First-principles data

[r²SCAN] Li2MgPb [Fm-3m]: lattice constant a = 6.756 Å [measured: a = 6.822 Å (diffraction)]
[GGA-PBEsol] In4AlAs2Sb3 [Cm], (010) surface, 8.9 Å film: γ_surf = 0.5 J/m^2
[GGA-PBEsol] rock-salt scandium phosphide [Fm-3m], (001) facet, 10.5 Å thin film: γ_surf = 0.9 J/m^2
[GGA-PBE] InGaP2 [Cm] (remark: doubtful): me* = 0.22 mₑ [measured: InGaP2 (alloy, F-43m): electron mass = 0.092 m_e (film, optically detected cyclotron resonance)]
[GGA-PBEsol] AlAsGaN [R3m], (11-20) facet, 7.1 Å thin film: CBM depth below vacuum = 4.6 eV
[PBE+D3(BJ)] MoWSe4 [P-6m2], As substituting for Se (next to 3 W), 1 in 16: substitution energy = 1.5 eV
[GGA-PBEsol] CHf2N3V2 [C2/m], (010) facet, 6.1 Å thin film: γ_surf = 2.8 J/m^2
[r2SCAN+rVV10] NiPtSi2 [Pmc21], (010) facet, 17.4 Å thin film: computed band gap = 0.0 eV
[r²SCAN] alpha-Si3N4 [P31c], O substituting for N (site 2 of 4), 1 in 16: computed widest band gap in the vicinity of the Fermi level = 4.728 eV, computed energy gap between occupied and unoccupied states = 0.000 eV [measured: undoped Si3N4 (P31c): optical gap = 5.6 eV (powder, diffuse reflectance edge)]
[MS2] S2TaTe2W, 2D sheet (remark: doubtful): electron work function = 5.1 eV
[GGA-PBEsol] Pb2SSe [R-3m] (remark: doubtful: it includes the strain energy of another functional's geometry): E_f = -0.5 eV/atom
[Stillinger-Weber (force field)] HgSSeZn [P3m1]: mean atomic volume = 24 A^3/atom
[GGA-PBEsol] Pb3ZrTi2O9 [Pm]: computed widest band gap in the vicinity of the Fermi level = 2.030 eV, computed energy gap between occupied and unoccupied states = 2.030 eV
[GGA-PBEsol] HfSb2SrTe2 [Pmm2], neutral V_Hf, biaxially strained by -0.75% in the (100) plane (ordered-cell indices), supercell of 24 atoms: average outward breathing displacement of the defect's nearest neighbours = 0.023 Å, largest displacement magnitude among host-lattice atoms = 0.263 Å
[PBE+D3] silicon diphosphide (SiP2) [Pbam], neutral V_Si (site 2 of 2), P-rich limit, 48-atom supercell (remark: doubtful: it includes the strain energy of another functional's geometry): formation energy E_f = 1.9 eV
[GGA-PBE] MgCdZnTe3 [P3m1]: stiffness matrix element C13 = 23.20 GPa, stiffness matrix element C33 = 65.06 GPa, stiffness matrix element C44 = 12.80 GPa